GdCrBeB6 (Imm2, no. 44) was studied in GGA-PBE, where its shear modulus equals 156 GPa and its Young's modulus equals 371 GPa.
Within r²SCAN, Ni2Ge (P-62m, no. 189) is found to have a shear modulus of 59 GPa and a Young's modulus of 159 GPa.
TlHg2SbTe4 (R-3m, no. 166) was studied in r2SCAN+rVV10, where its shear modulus equals 13 GPa and its Young's modulus equals 34 GPa.
CoNbO4 (C2/m, no. 12) was studied in r2SCAN+U, where its shear modulus equals 82 GPa and its Young's modulus equals 215 GPa.
LiSrAs (P63/mmc, no. 194) was studied in r²SCAN, where its shear modulus equals 36 GPa and its Young's modulus equals 85 GPa.
Within r²SCAN, Li2Mn5Ga3Al2 (P4/mmm, no. 123) is found to have a shear modulus of 42 GPa and a Young's modulus of 104 GPa.
Within r²SCAN, K3Hg2In3O8 (P-1, no. 2) is found to have a shear modulus of 27 GPa and a Young's modulus of 70 GPa.
LiRhS2 (R-3m, no. 166) was studied in r²SCAN, where its shear modulus equals 35 GPa and its Young's modulus equals 90 GPa.
Within GGA-PBE, NiO (P42/mmc, no. 131) is found to have a shear modulus of 55 GPa and a Young's modulus of 151 GPa. In the lab, NiO (Fm-3m) shows a shear modulus of 84 GPa (298 K, fully dense) and a Young's modulus of 231.9 GPa (single crystal, 298 K).
Hf2GeO6 (P-1, no. 2) was studied in r²SCAN, where its shear modulus equals 81.1 GPa and its Young's modulus equals 209 GPa.
LuF3 (Pnma) (no spin) was studied in r²SCAN, where its shear modulus equals 44.6 GPa and its Young's modulus equals 113 GPa.
Cu3Ru4O12 (Im-3, no. 204) was studied in r²SCAN, where its shear modulus equals 109 GPa and its Young's modulus equals 284 GPa.